First-principles data

When Hf6In3Nb2V in #65 is calculated with DFT-r2SCAN, the net spin moment is 0.17 μB per atom.
When HgSn4Se5 in I4/m is calculated with PET-MAD-S 1.6 (machine-learned potential), the cell volume per atom is 26.5 Å³ per atom.
We ran DFT-HSE06 on CdBiP in C2 (remark: doubtful: it includes the strain energy of another functional's geometry) and found that its E_f is 0.01 eV/atom.
We ran DFT-r2SCAN on AgBSe2 in #9 (at 8 GPa) and found that its lowest optical-branch frequency at the BZ center (negative for an imaginary mode) is 49.99 cm-1.
We ran PET-OMat-S (machine-learned potential) on Fe2Pt3Ni in C2/m (remark: without LO-TO splitting) and found that its highest phonon wavenumber at q = 0 (without LO–TO splitting) is 226 cm-1.
When Ag2CaZr2 in #139 is calculated with MS1, the cell volume per atom is 24.2 Å³ per atom.
We ran DFT-r2SCAN on tetragonal YNbO4 in I41/a (+1.5% uniaxial strain along [001]) and found that its cell volume per atom is 12.5 Å³ per atom. In the lab, unstrained YNbO4 (C2/c) shows a volume of 12.36 Å³/atom (diffraction).
We ran AM05 on RhCu3 in Pmm2 and found that its N(E) within ~0.2 eV of E_F is 0.736 states/eV per atom.
We ran r2SCAN+SOC on MgSc2Zr in #123 and found that its N(E) within ~0.2 eV of E_F is 1.009 states/eV per atom and its average Fermi velocity is 2.451 10⁵ m/s.
We ran DFT-PBEsol on N2PTl in #227 and found that its cell volume per atom is 13.1 Å³ per atom.
When CuPd5Ti2 in #139 ((001) biaxial strain, ε = -1.2%) is calculated with DFT-PBEsol, the cell volume per atom is 14.0 Å³ per atom.
When Sr2ScSbO6 in R-3 is calculated with N12 (remark: doubtful: it includes the strain energy of another functional's geometry), the E_f is -2.68 eV/atom.
We ran r2SCAN+D3(BJ) on BaF6Si in #225 (remark: without LO-TO splitting) and found that its highest phonon wavenumber at q = 0 (without LO–TO splitting) is 711 cm-1.
When In7NP6 in I-4m2 is calculated with DFT-HSE06, the lowest optical-branch frequency at the BZ center (negative for an imaginary mode) is 43.53 cm-1.
When FeNi2Ag in R-3m is calculated with PBEsol+SOC, the N(E) within ~0.2 eV of E_F is 0.889 states/eV per atom, the maximum spin magnetic moment on a single atom is 2.695 μ_B and the maximum absolute local orbital moment is 0.067 μ_B.
We ran DFT-HSE06 on CuSc3As2Te2 in P-4m2 and found that its calculated density is 4.247 g/cm3, its mean nearest-neighbor separation is 2.638 angstrom, its length of lattice vector a is 4.401 angstrom, its unit-cell parameter c is 12.18 angstrom and its average Sc-site bond length (4 nearest neighbors) is 2.694 angstrom.
We ran r2SCAN+SOC on CaMn2P2 in #164 (+0.75% [0001] uniaxial strain) and found that its net spin moment is 1.23 μB per atom.
When Ca3As2P in P-62m (+0.75% uniaxial strain along [0001]) is calculated with DFT-r2SCAN, the E_strain is 0.436 meV per atom and the longitudinal stress in uniaxial tension (+) or compression (−) is 0.729 GPa.
We ran PET-OMat-S (machine-learned potential) on GeNiY in #194 and found that its bulk modulus B_0 is 96 GPa.
We ran DFT-r2SCAN on BaAl2Se2Te2 in Cccm (+1% uniaxial strain along [100]) and found that its cell volume per atom is 33.2 Å³ per atom.
When BaGeHIn in #156 is calculated with PET-OMAD-S (machine-learned potential), the lowest optical-branch frequency at the BZ center (negative for an imaginary mode) is 91.34 cm-1.
When HfMg2O6Ti in #146 is calculated with MACE-MPA-0 (machine-learned potential), the E_f is -3.22 eV/atom.
We ran DFT-r2SCAN on AlF6LiRb2 in #164 (remark: without LO-TO splitting) and found that its highest phonon wavenumber at q = 0 (without LO–TO splitting) is 708 cm-1.
When TiPd2 in I4/mmm (+2% uniaxial strain along [100]) is calculated with DFT-r2SCAN, the N(E) within ~0.2 eV of E_F is 0.554 states/eV per atom, the average Fermi velocity is 3.647 10⁵ m/s and the longitudinal stress in uniaxial tension (+) or compression (−) is -1.970 GPa.